Simulation summary

When orthorhombic KCuThS3 (potassium copper thorium sulfide) (Cmcm) is calculated with DFT-HSE06, the computed direct band gap is 2.98 eV. Experiment gives it a band gap of 2.95 eV (optical measurement). We ran DFT-r2SCAN on tetragonal Ba2La2HgZnTl2 (P-4m2) and found that its ΔE_f is -0.41 eV per atom. We ran r2SCAN+rVV10 on a (0001)-oriented surface of rhombohedral KIrSe2 (potassium iridium selenide) (R-3m) and found that its surface energy σ is 0.64 J/m^2. When triclinic BaPbHf2(BO3)4 (P-1) is calculated with DFT-r2SCAN, the shear modulus is 45 GPa and the Young's modulus is 119 GPa. When tetragonal BaPb4O5 (barium lead oxide) (P4/n) is calculated with DFT-HSE06, the electronic part of the relative permittivity (ε_el) is 4.51, the frequency of the lowest Γ-point optical mode is 37 1/cm and the maximum phonon frequency ω_max at Γ (with NAC) is 504 1/cm. We ran DFT-r2SCAN on a (101)-oriented surface of tetragonal RhGa3 intermetallic (P4_2/mnm) and found that its surface energy σ is 1.03 J/m^2. When cubic AgScS2 (silver scandium sulfide) (Fd-3m) is calculated with DFT-r2SCAN, the ΔE_f is -1.40 eV per atom. We ran r2SCAN+rVV10 on monoclinic Pd2P3S (P2_1) and found that its B_0 is 139 GPa.